Computed values

formula; space group; system; method; remark; result; expt.
Mo1 S6 V2; P-1; fixed V2MoSe6 cell; HSE; -; highest spin moment of any atom 1.396 Bohr magnetons; -
C1 Cr1 Hf4 N4; I4mm; -; HSE; -; highest spin moment of any atom 3.219 Bohr magnetons; -
Co1 Pt2 Sc3; P4/mmm; at a pressure of 8 GPa; r²SCAN; doubtful; highest spin moment of any atom 1.415 Bohr magnetons; -
S6 Ti1 V2; P-31m; -; HSE; -; highest spin moment of any atom 1.340 Bohr magnetons; -
Li2 Mn1 O6 Te1; R3; moments aligned ↑↑↓; r²SCAN; -; "highest spin moment of any atom 2.784 Bohr magnetons; energy relative to the ferromagnetically initialized state 3.364 meV per Mn atom"; -
Gd1 H1 S1; P4/nmm; -; r²SCAN; -; highest spin moment of any atom 6.769 Bohr magnetons; -
Mn1 Sn1 Te4 Tl2; I-42m; -; MN15-L; -; highest spin moment of any atom 4.611 Bohr magnetons; -
Cr1 Li3 O8; I-42m; -; vdW-DF2; -; highest spin moment of any atom 1.062 Bohr magnetons; -
BaFeSbO6; P312; spins alternating (10-10) planes; r²SCAN; -; "highest spin moment of any atom 2.539 Bohr magnetons; energy relative to the ferromagnetically initialized state -8.20 meV per Fe atom"; -
α-manganous sulfate; -; -3.6% biaxial strain parallel to (001); r²SCAN; -; "highest spin moment of any atom 4.197 Bohr magnetons; strain energy 13.69 meV/atom; average in-plane stress (tensile positive) -5.112 GPa"; MnSO4 (Cmcm): ordered moment 4.8 μB (for Mn, at 4.2 K, by neutron diffraction, on a polycrystal)
Cr3 Cu2 S8 Ta1; R-3m; moments aligned ↑↑↓; HISS; -; "highest spin moment of any atom 2.767 Bohr magnetons; ΔE relative to the FM-initialised state 26.34 meV per Cr atom"; -
Al1 Co1 Mn2; F-43m; +1.5% biaxial strain parallel to (110); WC; -; highest spin moment of any atom 3.118 Bohr magnetons; -
O6 Os1 Rh1 Sr2; R-3; -; mBEEF; -; highest spin moment of any atom 1.889 Bohr magnetons; -
Ag2 Cu1 Fe1 O8 P2; P-4; uniaxial [001] strain of +1.5%; revPBE0; doubtful: it relaxed to a cell whose proportions differ from the given one's by over 8%; "highest spin moment of any atom 3.553 Bohr magnetons; strain energy 0.196 meV/atom; uniaxial stress (tension positive) 0.292 GPa"; -
VMo2PtTe8; P2/m; -; HSE; doubtful; highest spin moment of any atom 1.945 Bohr magnetons; -
Mo1 O8 Ti2 Zr1; P422; -; r²SCAN; -; highest spin moment of any atom 1.659 Bohr magnetons; -